First-principles data

formula	symmetry	functional	rate of change of the top mode's frequency with pressure [cm-1/GPa]	mode Grüneisen parameter of the highest-frequency phonon	γ_min for phonon modes with ω ≥ 50 cm-1	K [GPa]	lab value
Sr2Zn2As3	#12	r²SCAN	5.5	1.25	0.6	54	-
ScSb3Te6	R-3m	r2SCAN+rVV10	4.7	0.60	0.1	28	-
MgTi2O4	#88	r2SCAN+U	4.6	1.18	-0.86	162	-
Ba3ZnON2	#123	r²SCAN	7.2	0.69	-0.4	62	-
Ca5SnSe6	#12	r2SCAN+rVV10	5.0	1.13	0.0	54	-
NiAs-type MoN	-	r²SCAN	3.6	2.18	1.74	367	MoN (P63mc): bulk modulus 345 GPa (powder, synchrotron X-ray diffraction in a diamond anvil cell)
Zr4NbC5	I4/mmm	r²SCAN	2.8	1.07	0.7	244	-
tetragonal TaRu	-	r²SCAN	1.6	2.90	2.9	270	-
SrAgTeF	#129	r²SCAN	5.5	1.08	0.8	51	-
CaNiP2O7	P-1	r2SCAN+U	5.8	0.44	-0.4	89	-
Sc9In3N2	#164	r²SCAN	8.5	1.70	0.88	91	-
BiS2	#12	r2SCAN+rVV10	5.9	0.39	-0.7	33	bulk modulus 35.5 GPa (monoclinic high-pressure phase, powder XRD in diamond anvil cell)